Computed values

Experimentally, PbBrF (P4/nmm) has a volume of 22.10 Å³/atom (diffraction). Within DFT (r2SCAN), PbBrF in P4/nmm, tetragonal is found to have a volume per atom of 22.5 Å³/atom. Within DFT (r2SCAN), the Rh-In-Al compound Rh2InAl in P4/mmm, tetragonal is found to have a computed VBM–CBM gap of 0.00 eV. Within r2SCAN+rVV10, RbTaSe3 (rubidium tantalum selenide) in Cm, monoclinic (no spin) is found to have a ρ of 5.96 g/cm³ and an E_coh per atom of 4.54 eV/atom. Co5Al3O12 (cobalt aluminum oxide) in Pc, monoclinic was studied in r2SCAN+U, where its magnetic moment equals 0.00 μB per atom. Within hybrid DFT (HSE06), K2RuSbO6 in R-3, rhombohedral is found to have a computed VBM–CBM gap of 2.18 eV. Within HSEsol, Li5Te2Br in Imm2, orthorhombic is found to have a magnetic moment of 0.00 μB per atom. Within hybrid DFT (HSE06), Li2SiN2 in I-42d, tetragonal is found to have a computed Eg^dir of 5.32 eV. U3Os3Sb4 (uranium osmium antimonide) in I-43d, cubic (no spin) was studied in r2SCAN+rVV10, where its volume per atom equals 21.5 Å³/atom. Within r2SCAN+rVV10, LiSiBO4 in I-4 is found to have a rigidity modulus of 76.7 GPa and a Young's modulus (Y) of 185 GPa. FeNbO4 in C2/m was studied in r2SCAN+U, where its magnetic moment equals 0.00 μB per atom. Na7Mn2Cl8F3 in Pmm2 was studied in r2SCAN+U, where its volume per atom equals 21.1 Å³/atom. Within r2SCAN+U, SrLaFeSnO6 in Pc, monoclinic is found to have a ρ of 6.45 g/cm³ and a formation energy with respect to competing phases of 24 meV atom⁻¹.